First-principles data

We ran PBE on HfZrTiN3 [P3m1] (-0.5% uniaxial strain along [0001]) and found that its unit-cell parameter a is 3.173 angstrom, its c-axis lattice parameter is 7.673 angstrom, its volumetric mass density is 8.924 g/cm^3, its mean distance to the closest neighbouring atom is 2.211 angstrom, its minimum first-shell distance around N is 2.161 angstrom and its longest N–neighbour distance in the first coordination sphere is 2.308 angstrom.
We ran PBE on rhombohedral Mg₂AuCu₃ [R-3m] (+1.5% isotropic strain within the (0001) plane) and found that its unit-cell parameter a is 5.074 angstrom, its c-axis lattice parameter is 12.93 angstrom, its volumetric mass density is 7.537 g/cm^3, its mean distance to the closest neighbouring atom is 2.697 angstrom, its minimum first-shell distance around Au is 2.606 angstrom and its longest Au–neighbour distance in the first coordination sphere is 2.982 angstrom.
We ran PBEsol on Rb3CoF6 [I4/mmm] and found that its formation energy per atom is -2.3 eV/atom.
When trigonal In₂SSe₂ [P3m1] is calculated with PBE+D4, the theoretical energy gap is 0.0 eV.
When tetragonal Cd₂SeTe [P-4m2] is calculated with PBEsol, the atomic volume is 31 Å³ per atom.
We ran Buckingham (force field) on TiO2-II [Pbcn] (+0.5% uniaxial strain along [001]) and found that its atomic volume is 10 Å³ per atom. Experiment gives unstrained TiO2 (P42/mnm) a volume of 10.41 Å³/atom (diffraction).
We ran PBE on cubic Li₂AuSb [F-43m] and found that its density of states N(E) averaged over approximately EF ± 0.2 eV is 0.083 states/eV per atom.
We ran PBEsol on tetragonal MnFePtPd [P4mm] (using the MnFePtNi cell parameters) and found that its mean distance to the closest neighbouring atom is 2.573 angstrom and its mean bond length between the Pd site and its 12 nearest neighbours is 2.611 angstrom.
We ran PBEsol on triclinic Mg₂Zn₂S₃Se [P1] (P1-ordered, unlike-pair fraction 50%) and found that its atomic volume is 22 Å³ per atom.
When rhombohedral YCu₃Se₃ [R-3] is calculated with PBEsol, the unit-cell parameter a is 6.869 angstrom, the c-axis lattice parameter is 19.49 angstrom, the volumetric mass density is 6.460 g/cm^3 and the mean distance to the closest neighbouring atom is 2.458 angstrom. In experiments on YCu3Se3 (trigonal, P-3), the density is 5.8 g/cm³ (X-ray).
We ran PBEsol on RhAl3 [Pm-3m] and found that its minimum optical phonon frequency ω_min at the Γ point (imaginary modes negative) is 138.2 cm⁻¹.
When monoclinic CdBe₃Se₂Te₂ [Pm] is calculated with PET-OMAD-S (machine-learned potential), the GH is 29.20 GPa and the E_VRH is 75.30 GPa.
We ran PBEsol on CaTiO3 [Pm-3m] (on the lattice of CaSnO3) and found that its theoretical smallest direct gap is 2.120 eV. Experiment gives unstrained CaTiO3 (orthorhombic perovskite, Pnma) a smallest direct gap of 3.5 eV (Gamma-Gamma, approximate).
We ran WC on cubic copper sulfate [F-43m] and found that its atomic volume is 20 Å³ per atom. When CuSO4 (Pnma) is measured, the volume is 11.27 Å³/atom (100 K, diffraction).
We ran PBE on rhombohedral Mg₂F₃Cl [R3m] (external pressure of 2 GPa) and found that its theoretical smallest direct gap is 4.153 eV.
When a 2D sheet of WTeO is calculated with PBEsol, the E_vac − E_CBM is 3.3 eV.